Simulation summary

r²SCAN+U+rVV10 predicts that MoOI2 in C2/m has a Mo spin moment magnitude (with SOC) of 1.13 μB and an O spin moment magnitude (with SOC) of 0.20 μB.
GW (G0W0 from r²SCAN) gives PtS in No. 84 a computed Eg (direct) of 1.00 eV, a QP renormalization factor Z_VBM of 0.75, a QP weight at the CBM of 0.76, a computed SOC-corrected band gap of 0.85 eV and a computed direct band gap with SOC of 0.85 eV. Experiment gives PtS (P42/mmc) an optical gap of 0.8 eV (298 K) and an optical gap of 1.4 eV (at an unstated temperature, by diffuse reflectance).
r²SCAN+U predicts that Ni3Mn2V(PO4)6 in R3 has a DOS at EF of 0.27 per eV per atom.
DFT-r2SCAN gives Li₄RuTcO₆ in No. 5 an enthalpy of formation of -1.86 eV per atom.
DFT-r2SCAN gives LaSc2MgPt2 in P-3m1 a C11 of 124 GPa, a C12 of 87.7 GPa, a C13 of 44.7 GPa, a C33 of 97.2 GPa, a C44 of 24.9 GPa and a C14 of -6.4 GPa.
DFT-r2SCAN predicts that ZrCuAl in No. 44 has an imaginary part of the interband dielectric function at 0.5 eV of 44, an imaginary part of the interband dielectric function at 0.75 eV of 36, an imaginary part of the interband dielectric function at 1 eV of 31, an imaginary part of the interband dielectric function at 1.25 eV of 21, an imaginary part of the interband dielectric function at 1.5 eV of 20 and an imaginary part of the interband dielectric function at 2 eV of 15.
r²SCAN+U predicts that NaNi(SO₄)F·2H₂O in No. 11 has an average spin moment per Ni atom including induced moments of 2 μB.
r²SCAN+rVV10 gives Ca₂P₂S₆ in No. 148 an electron effective mass m* of 0.93 m_e.
DFT-r2SCAN predicts that Cu₂Ag₃ in No. 12 has an average Bader charge of Cu of 0.04 e and an average Bader charge of Ag of -0.03 e.
DFT-r2SCAN predicts that C2HN3 in Cmc21 has a H–N nearest-neighbor distance of 1.02 Å and a C–N nearest-neighbor distance of 1.45 Å.
r²SCAN+rVV10 predicts that CmHBr2 in P63/mmc has an average Bader charge of Cm of 1.84 e, an average Bader charge of H of -0.58 e and an average Bader charge of Br of -0.63 e.
DFT-r2SCAN predicts that ZrVAg in No. 129 has a smallest vanadium–vanadium separation d_min of 2.59 Å, a smallest silver–silver separation d_min of 2.87 Å and a Zr–V nearest-neighbor distance of 2.89 Å.
DFT-r2SCAN predicts that ZrCu₃Zn₉ in No. 12 has a R(450 nm) of 51 %, a R(550 nm) of 53 %, a R(633 nm) of 60 % and a R(650 nm) of 61 %.
DFT-r2SCAN predicts that MgBeO₂ in No. 33 has a ∂Eg/∂p of 39.3 meV/GPa, a computed band gap volume deformation potential of -6.54 eV, a computed hydrostatic deformation potential of the lowest direct gap (dE/d ln V) of -6.54 eV and a bulk modulus −V(∂P/∂V) of 166 GPa.
r²SCAN+rVV10 predicts that KVOCl₄ in No. 5 has a hole effective mass at 2 degrees from the crystallographic c direction of 1.6 m_e, an effective mass of holes at 2° to the bc-plane normal of 7.7 m_e and an effective hole mass parallel to b of 36 m_e.
DFT-r2SCAN gives La2Pd4As3P in P-4m2 an electron occupation of the 4s subshell per arsenic atom of 1.6, a normalized first moment of the occupied As 4s projected density of states about EF of -11.57 eV, an electron occupation of the 4p subshell per arsenic atom of 3.6, a normalized first moment of the occupied As 4p projected density of states about EF of -3.81 eV, an electron occupation of the 3p subshell per phosphorus atom of 3.5 and a normalized first moment of the occupied P 3p projected density of states about EF of -4.01 eV.
DFT-r2SCAN gives Y₈Zn₂Ga in No. 12 an yttrium 4d density of states at the Fermi energy per eV per yttrium atom of 0.82, a zinc 3d density of states at the Fermi energy per eV per zinc atom of 0.014, a gallium 4s density of states at the Fermi energy per eV per gallium atom of 0.032 and a gallium 4p density of states at the Fermi energy per eV per gallium atom of 0.32.
r²SCAN+rVV10 predicts that InSbBr₄ in No. 15 has an enthalpy of formation of -0.66 eV per atom.
r²SCAN + spin-orbit coupling gives tau-boride Ni₂₁B₆Sb₂ a spin magnetization of 0.07 T.
r²SCAN+rVV10 predicts that Ta₂S₈At in No. 97 has an unscreened plasma frequency of 1.26 eV, a r.m.s. Fermi speed of 4.04 ×10⁵ m/s, a bulk resistivity × electron mean free path of 145 ×10⁻¹⁶ Ω m², a plasma frequency along the direction where it is lowest of 0.20 eV, a maximum plasma frequency of 2.16 eV and a resistivity × MFP along the best axis of 50.2 ×10⁻¹⁶ Ω m².
DFT-r2SCAN gives Au3Zn7 in C2/m a ⟨V_Bader⟩(Au) of 20.6 Å³ and a ⟨V_Bader⟩(Zn) of 12.6 Å³.
DFT-r2SCAN predicts that Mg₂HfRh₄Ga in No. 123 has a real part of the dielectric constant at a wavelength of 633 nm of 1.4 and an imaginary permittivity ε″ at 633 nm of 20.
DFT-r2SCAN predicts that Sc₃MgC₄ in No. 71 has an electron occupation of the 3d subshell per scandium atom of 1.9, a normalized first moment of the occupied Sc 3d projected density of states about EF of -2.69 eV, an electron occupation of the 2p subshell per carbon atom of 3.4 and a normalized first moment of the occupied C 2p projected density of states about EF of -4.43 eV.
r²SCAN+rVV10 gives C₃₀H₂₈Cu₂N₆O₁₂ in No. 2 a maximum local spin magnetic moment μ_spin within a sphere of 0.64 μB.